DFT results

compound; space group; case; theory; remark; result; measured
cubic cesium lead bromide; No. 221; -; r²SCAN; -; harmonic mean of the directional hole effective masses 0.178 m_0; CsPbBr3 (Pnma): hole mass = 0.26 m_e (angle-resolved photoelectron spectroscopy)
CdMg7S6Se2; P3m1; -; GGA-PBEsol; -; harmonic mean of the directional hole effective masses 0.725 m_0; -
InB4N5; No. 44; -; r²SCAN; -; "harmonic mean of the directional hole effective masses 1.029 m_0; 50th-percentile optical transition energy 10.56 eV"; -
WZ aluminum arsenide; -; uniaxial [0001] strain of +2%, laterally clamped; rSCAN; -; "harmonic mean of the directional hole effective masses 0.310 m_0; E(ε) − E(0) 4.455 meV/atom; uniaxial stress σ (positive in tension) 3.099 GPa"; -
KNiRhCl6; No. 163; -; r²SCAN; doubtful; harmonic mean of the directional hole effective masses 4.656 m_0; -
HgZn2Te3; No. 44; -; SG4; -; "harmonic mean of the directional hole effective masses 0.116 m_0; Hill shear modulus 19.43 GPa; polycrystalline Young's modulus (Hill) 51.27 GPa; νH 0.319; longitudinal sound velocity vl (polycrystalline) 3.327 km s⁻¹"; -
ZnMgSe2; Pmc21; -; GGA-PBEsol; -; "harmonic mean of the directional hole effective masses 0.378 m_0; Hill shear modulus 19.31 GPa; polycrystalline Young's modulus (Hill) 51.92 GPa; νH 0.344; longitudinal sound velocity vl (polycrystalline) 4.381 km s⁻¹"; -
ZrGeO4 (zirconium germanate); No. 88; shear strain of +2.25% between the [100] and [001] directions; vdW-DF; doubtful; harmonic mean of the directional hole effective masses 1.524 m_0; -